Computed values

cubic VMnCoSi in F-43m, (110)-oriented surface, d_slab = 7.9 Å
functional: DFT (PBEsol)
net moment: 0.02 μB per atom

Fe2Pt2Cu3Ni3 in Pm
functional: rMS-RPBEl
net moment: 0.77 μB per atom

orthorhombic FeCo2Ni5 in Cmmm
functional: DFT (LDA)
net moment: 1.12 μB per atom

tetragonal Ir2NiO6 in P42/mnm, (001)-oriented surface, d_slab = 13.9 Å
functional: DFT (r2SCAN)
net moment: 0.34 μB per atom

orthorhombic MgMnSTe in Pmc21
functional: hybrid DFT (HSE06)
net moment: 1.25 μB per atom

monoclinic LiCrGe2O6 in C2/c, (001)-oriented surface, d_slab = 5.1 Å
functional: HISS
net moment: 0.30 μB per atom

hexagonal terbium diboride in P6/mmm
functional: DFT (PBEsol)
net moment: 2.09 μB per atom

orthorhombic Fe2Co5Ge in Pbam
functional: hybrid DFT (HSE06)
net moment: 1.85 μB per atom

Mn2Pd3AgAu5 in Cm
functional: DFT (r2SCAN)
net moment: 0.82 μB per atom

rhombohedral CoNi2Zn in R-3m, (11-20)-oriented surface, d_slab = 7.5 Å
functional: DFT (r2SCAN)
net moment: 0.78 μB per atom

cubic Co11Si5 in Pm-3m
functional: SCAN+rVV10
net moment: 0.78 μB per atom

monoclinic FeRuGa in Pm
functional: hybrid DFT (HSE06)
net moment: 1.38 μB per atom

monoclinic Fe4ZnGa in C2/m, (100)-oriented surface, d_slab = 7.0 Å
functional: hybrid DFT (HSE06)
remark: doubtful: the cells may differ in a second way, such as a distortion that only some of them made, so their differences needn't come from the stated change
net moment: 1.86 μB per atom

Ir2Co5 in C2/m
functional: DFT (r2SCAN)
remark: doubtful: two programs disagree under PBEsol
net moment: 1.65 μB per atom

VSnPt2Se8 in C2/m, sheet, 1 layer
functional: BEEF-vdW
net moment: 0.08 μB per atom

monoclinic Tl2ReCl2Br4 in C2/m, (110)-oriented surface, d_slab = 11.5 Å
functional: DFT (PBEsol)
remark: not the ground state
net moment: 0.33 μB per atom

MnFe3Ni in R3m
functional: DFT (PBEsol)
remark: doubtful
net moment: 0.11 μB per atom

tetragonal HfVAu4 in P4/mmm, (101)-oriented surface, d_slab = 12.8 Å
functional: hybrid DFT (HSE06)
net moment: 0.44 μB per atom

hexagonal SmPdZn in P-62m, (10-10)-oriented surface, d_slab = 6.2 Å
functional: DFT (PBEsol)
net moment: 2.00 μB per atom

monoclinic BaCoS2O8 in C2/m
functional: B3PW91
net moment: 0.25 μB per atom

TmS in Fm-3m
functional: PBEsol+SOC
net moment: 0.50 μB per atom

tetragonal ZrMoO4 in I41/amd
functional: hybrid DFT (HSE06)
net moment: 0.33 μB per atom

Sr2PbO4-type manganese orthogermanate
functional: DFT (LDA)
remark: not the ground state
net moment: 1.41 μB per atom

hexagonal Co3Cu in P-6m2
functional: HLE17
net moment: 1.24 μB per atom

rhombohedral Ag2RuBr6 in R-3, atomically thin sheet, 2 ML
functional: r2SCAN+D3(BJ)
net moment: 0.22 μB per atom

Hf5Mn4Ga in P4/mmm, (110) surface, 6.7 Å film
functional: DFT (r2SCAN)
net moment: 0.90 μB per atom

orthorhombic GdRhSi in Pnma
functional: optPBE-vdW
net moment: 2.37 μB per atom

cubic MnRh2Ga in Fm-3m, (110)-oriented surface, d_slab = 6.3 Å
functional: DFT (r2SCAN)
net moment: 1.15 μB per atom

CaCoMnGe2 in I-4m2, (100) surface, 5.9 Å film
functional: hybrid DFT (HSE06)
net moment: 1.03 μB per atom

ScIrCoSn in F-43m, (110) surface, 8.9 Å film
functional: DFT (PBEsol)
net moment: 0.05 μB per atom

rhombohedral calcium iridate in R-3
functional: TASK
net moment: 0.20 μB per atom
experiment: CaIrO3 (Cmcm): saturation moment per atom = 0.008 μB (polycrystal, 5 K, SQUID magnetometry)

Gd3Pd3Cd2Sn in Amm2
functional: DFT (r2SCAN)
net moment: 2.49 μB per atom